Computed values

Compound, Space group, System, Theory, Remark, Result, experimental value
Mg2AgAlTe4, I-42m, -1% biaxial strain in the (100) plane, DFT-r2SCAN, -, volume 32 Å³ per atom, -
rhombohedral HgO, "R3m, rhombohedral", lattice parameters set to CdO values, vdW-DF, -, density of states within about 0.2 eV of the Fermi energy 0.103 states/eV per atom, -
Co6NiGe4, P3m1, -, DFT-HSE06, -, density of states within about 0.4 eV of the Fermi energy 0.284 states/eV per atom; spin polarization near E_F -15.89 %; largest atomic spin magnetic moment 1.922 Bohr magnetons, -
Ti2GaC, R3m, -2% uniaxial strain along [1-100], DFT-HSE06, -, calculated band gap 0.0 eV, -
TiIr, Pm-3m, -, AM05, doubtful, mean Fermi velocity ⟨v_F⟩ 2.942 10⁵ m/s, -
C18H12F4, P-1, +2% uniaxial strain along [010], TASK, -, calculated band gap 2.0 eV, -
rhombohedral CsICl₆, "R-3, rhombohedral", -, DFT (LDA), -, volume 27 Å³ per atom, -
zircon-type ScPO4, I41/amd, +1.6% uniaxial strain along [100], DFT-HSE06, -, calculated direct band gap 6.928 eV, -
trigonal Fe₂Mn₃Pt, "P-3m1, trigonal", -1.2% equibiaxial strain in (0001), DFT-PBEsol, -, density of states within about 0.2 eV of the Fermi energy 0.824 states/eV per atom; spin polarization near E_F 71.34 %; largest atomic spin magnetic moment 2.561 Bohr magnetons; average in-plane stress (σ_xx + σ_yy)/2 (tensile > 0) -6.023 GPa, -
hexagonal V₂NbSe₄Te₂, "P-6m2, hexagonal", -, rev-vdW-DF2, -, density of states within about 0.2 eV of the Fermi energy 0.803 states/eV per atom; spin polarization near E_F -22.75 %; largest atomic spin magnetic moment 0.849 Bohr magnetons, -
trigonal Ti₄W₅, "P-3m1, trigonal", +2% equibiaxial strain in (10-10), HSE03, -, calculated band gap 0.0 eV, -
tetragonal IrPt₄Ni₃, "I4/mmm, tetragonal", -, DFT-HSE06, -, magnetization M 0.5 μB/atom, -
β-KrF₂, -, at 8 GPa, rVV10, -, conduction-band effective mass 0.69 mₑ, -
NbSbO5, P4/nmm, -, DFT-r2SCAN, -, conduction-band effective mass 0.45 mₑ, -
G-phase MnAl₁₂, -, -, DFT-PBEsol, -, volume 16 Å³ per atom, -
rhombohedral MnRuRhGa, "R3m, rhombohedral", -, DFT-PBEsol, -, volume 13 Å³ per atom, -
Au2Ag2In, C2/c, -, DFT-r2SCAN, -, volume 18 Å³ per atom, -
BaCa2Sn, Cmcm, -, DFT-HSE06, -, softest optical mode frequency at q = 0 (negative if unstable) 50.04 cm-1, -
trigonal Ni₂In₃, "P-3m1, trigonal", -, DFT-PBEsol, -, volume 17 Å³ per atom, volume 17.65 Å³/atom (diffraction)
rhombohedral Zn₅STe₄, "R-3m, rhombohedral", -, DFT-PBEsol, -, volume 21 Å³ per atom, -
orthorhombic NbWRuNi₅, "Pmm2, orthorhombic", -, SG4, -, volume 12 Å³ per atom, -
CaZrSO6, P312, -, DD-r²SCANH, -, calculated direct band gap 5.266 eV, -
monoclinic KTlO, "C2/m, monoclinic", -3.6% [010] uniaxial strain, TASK, -, conduction-band effective mass 0.51 mₑ, -
orthorhombic Pb₂STe, "Fddd, orthorhombic", ordered variant in I-4m2, WC, -, relative energy E_rel (reference: I41/amd ordering) 0.000 meV atom⁻¹, -
MnFeS2, P-4m2, -, PBEsol+DMFT, -, maximum PM-phase persistent d-shell moment 1.933 Bohr magnetons; largest instantaneous d-electron local moment 2.704 Bohr magnetons; effective mass enhancement 3.499, -
monoclinic Nb₄S₆TeSe, "Pm, monoclinic", -, r²SCAN+rVV10, -, calculated band gap 0.0 eV, -
rhombohedral CaCuF₆, "R-3, rhombohedral", -, vdW-DF-C09, -, magnetization M 0.1 μB/atom, -
rhombohedral Hg₄ZnTe₅, "R-3m, rhombohedral", -, DFT-PBEsol, -, E_form -0.1 eV atom⁻¹, -
orthorhombic MgCdNi₄Ga₂, "Cmmm, orthorhombic", lattice parameters set to MgCdPt₄Ga₂ values, vdW-DF2, -, density of states within about 0.2 eV of the Fermi energy 0.702 states/eV per atom, -
tetragonal FePt₃, "I4/mmm, tetragonal", -0.75% equibiaxial strain in (001), DFT-PBEsol, -, density of states within about 0.2 eV of the Fermi energy 1.113 states/eV per atom; mean Fermi velocity ⟨v_F⟩ 2.816 10⁵ m/s; spin polarization near E_F -10.13 %; largest atomic spin magnetic moment 3.062 Bohr magnetons; orbital magnetic moment of the most magnetic element 0.096 Bohr magnetons; energy difference ΔE with respect to the unstrained lattice 1.560 meV atom⁻¹, "unstrained FePt3 (Cu3Au type, Pm-3m): ordered moment 3.3 μB (for Fe, 0 K, saturation moment)"
monoclinic HNiOCl, "Cm, monoclinic", ↑↑↓ spin order, DFT-r2SCAN, -, largest atomic spin magnetic moment 1.593 Bohr magnetons; energy measured from the state obtained with initially parallel spins 2.627 meV per Ni atom, -
tetragonal MnNi₂Al₃, "P4/mmm, tetragonal", -, PET-OMat-S (machine-learned potential), -, volume 12 Å³ per atom, -